DFT results

When NaNi2O3 (P2/m) is calculated with r2SCAN+U (remark: the magnetic order is undecided), the site magnetic moment (max.) is 1.67 μ_B, the saturation magnetization is 0.00 T, the spin polarization ratio at the Fermi energy (absolute value) is 0.0 % and the energy gain of the FM state over the most stable alternative spin configuration is -44 meV per magnetic atom.
When Ba2MnO3 (P-1) is calculated with r2SCAN+U, the site magnetic moment (max.) is 3.84 μ_B, the saturation magnetization is 0.00 T and the energy gain of the FM state over the most stable alternative spin configuration is -88 meV per magnetic atom.
We ran r2SCAN on Mn2CuO4H (C2/m) and found that its site magnetic moment (max.) is 3.25 μ_B, its saturation magnetization is 0.00 T and its energy gain of the FM state over the most stable alternative spin configuration is -55 meV per magnetic atom.
When Cs2CoO3 (Cmcm) is calculated with r2SCAN+U+rVV10, the site magnetic moment (max.) is 2.84 μ_B, the saturation magnetization is 0.00 T and the energy gain of the FM state over the most stable alternative spin configuration is -302 meV per magnetic atom.
We ran r2SCAN on CaFeO3 (calcium ferrate(IV)) (Pnma) (remark: the magnetic order is undecided) and found that its site magnetic moment (max.) is 3.45 μ_B, its saturation magnetization is 0.00 T, its spin polarization ratio at the Fermi energy (absolute value) is 0.0 % and its energy gain of the FM state over the most stable alternative spin configuration is -2.1 meV per magnetic atom. When it is measured, the ordered moment is 3.5 μB (for Fe, the larger of two Fe moments, in a spiral model, at 15 K, by neutron diffraction, on a powder).
We ran r2SCAN on SnPdF6 (Fm-3m) and found that its site magnetic moment (max.) is 1.46 μ_B, its saturation magnetization is 0.00 T and its energy gain of the FM state over the most stable alternative spin configuration is -35.8 meV per magnetic atom.
We ran r2SCAN+rVV10 on RbFe2F6 (Imma) and found that its site magnetic moment (max.) is 3.77 μ_B, its saturation magnetization is 0.01 T, its spin polarization ratio at the Fermi energy (absolute value) is 8 % and its energy gain of the FM state over the most stable alternative spin configuration is -55 meV per magnetic atom.
We ran r2SCAN on PdCu2Ba2O5 (Cmmm) and found that its site magnetic moment (max.) is 0.48 μ_B, its saturation magnetization is 0.00 T, its spin polarization ratio at the Fermi energy (absolute value) is 0.0 % and its energy gain of the FM state over the most stable alternative spin configuration is -39.3 meV per magnetic atom.